{"formula": "WMoO4", "sg": "P2_1", "xc": "r2SCAN", "ΔE_f [eV/atom]": -2.12}
{"formula": "Ti2Ag2Al", "sg": "I4/mmm", "xc": "r2SCAN", "R at 300 nm [%]": 62, "daylight transmittance at a film thickness of 10 nm [%]": 16, "polarised reflectance contrast ΔR at 300 nm [points]": 7}
{"formula": "Ti2CuN", "sg": "P6_3/mmc", "xc": "isotropic Eliashberg theory in r2SCAN", "r2SCAN-based critical temperature within the isotropic Migdal–Eliashberg formalism [K]": 0.1}
{"formula": "ZnAlSbTe", "sg": "R3m", "xc": "r2SCAN", "average volume per atom [Å³ per atom]": 29.1}
{"formula": "Rb2YbBeI6", "sg": "Cmc2_1", "case": "temperature: 300", "xc": "Boltzmann equation in r2SCAN", "r2SCAN direction-averaged lattice thermal conductivity κ_L at 300 K [W/m-K]": 0.22, "minimum principal component of κ_ph(300 K) from the BTE at the r²SCAN level [W/m-K]": 0.20, "lattice thermal conductivity anisotropy ratio κ_max/κ_min at 300 K (BTE, r2SCAN)": 1.25, "mean ratio of phonon line width to phonon frequency at 300 K (DFT-BTE, r2SCAN) [%]": 7.9, "r2SCAN BTE coherent share of κ_lat at 300 K [%]": 44}
{"formula": "Ni5Be2H2", "sg": "I-4m2", "xc": "r2SCAN", "ΔE_f [eV/atom]": -0.17}
{"formula": "α-Si3N4", "case": "temperature: 300, bands: hse06, carriers: electrons, doping: 19", "xc": "AMSET (r2SCAN's bands fitted to HSE06's, with spin-orbit coupling)", "ratio of POP to total scattering rate for electrons in the pristine crystal at T = 300 K [%]": 82, "polar optical phonon scattering rate of electrons in the pure crystal at 300 K [per ps]": 8.7, "AMSET n-type conductivity at 300 K for n = 10¹⁹ cm⁻³ [S/cm]": 86, "AMSET thermopower at n = 10¹⁹ cm⁻³ and T = 300 K [μV/K]": -312}
{"formula": "SrAl2O(BO3)2", "sg": "R32", "xc": "HSE06", "calculated minimum direct energy gap [eV]": 6.42}
{"formula": "Ti2Ga", "sg": "P6_3/mmc", "xc": "r2SCAN", "average volume per atom [Å³ per atom]": 16.1, "experiment": "volume = 16.15 Å³/atom (diffraction)"}
{"formula": "ε-Ti2N", "xc": "r2SCAN+rVV10", "ΔE_f [eV/atom]": -1.51, "experiment": "formation enthalpy = -397.4 kJ/mol (handbook value quoted as experimental)"}
{"formula": "UTc3C", "sg": "Pm-3m", "xc": "r2SCAN", "ΔE_f [eV/atom]": -0.22}
{"formula": "Ir3Si", "sg": "I4/mcm", "xc": "r2SCAN", "total solar absorptance of a smooth, flat surface [%]": 43, "localized surface plasmon resonance quality factor −ε_1/ε_2 at 633 nm": 0.00, "R at 633 nm [%]": 58, "daylight transmittance at a film thickness of 10 nm [%]": 13, "polarised reflectance contrast ΔR at 633 nm [points]": 3, "imaginary part of the interband dielectric function averaged over 800–2500 nm": 37.9}
{"formula": "NdNbO4", "sg": "C2/c", "xc": "r2SCAN", "ΔE_f [eV/atom]": -3.40}
{"formula": "YSCl", "sg": "Pnma", "xc": "r2SCAN+D4", "mass density [g/cc]": 3.64}
{"formula": "Li3ZnMoO5", "sg": "P-1", "xc": "r2SCAN", "average volume per atom [Å³ per atom]": 9.1}
{"formula": "CaHfPt2As2", "sg": "P63/mmc", "xc": "r2SCAN", "calculated bandgap [eV]": 0.00}
{"formula": "LiI2", "sg": "P42/mnm", "xc": "time-dependent LDA", "TDDFT principal electron energy-loss peak position [eV]": 16.5}
{"formula": "anti-Ruddlesden-Popper Sr4P2O", "xc": "a fit to the RPA's screening (on r2SCAN's bands)", "inverse screening length [Å⁻¹]": 1.21}
{"formula": "SrYS2", "sg": "P4/nmm", "xc": "PBE", "ΔE_f [eV/atom]": -2.04}
{"formula": "AuGaS3", "sg": "Pmma", "xc": "r2SCAN", "high-frequency dielectric constant ε_∞ (r2SCAN)": 10.27}
{"formula": "Hg2AuTaF6", "sg": "P-31m", "xc": "r2SCAN", "average volume per atom [Å³ per atom]": 15.8}
{"formula": "LiYMo3O8", "sg": "P3m1", "xc": "LDA", "calculated minimum direct energy gap [eV]": 1.27}
{"formula": "SrNiCo2O6", "sg": "P-31m", "xc": "r2SCAN+U", "ΔE_f [eV/atom]": -1.57}
{"formula": "Ta2RuH", "sg": "I4/mcm", "xc": "r2SCAN", "mass density [g/cc]": 14.49, "energy relative to competing phases [meV atom⁻¹]": 113, "atomisation energy per atom [eV/atom]": 6.34, "density of states at the Fermi level [per eV per atom]": 0.67}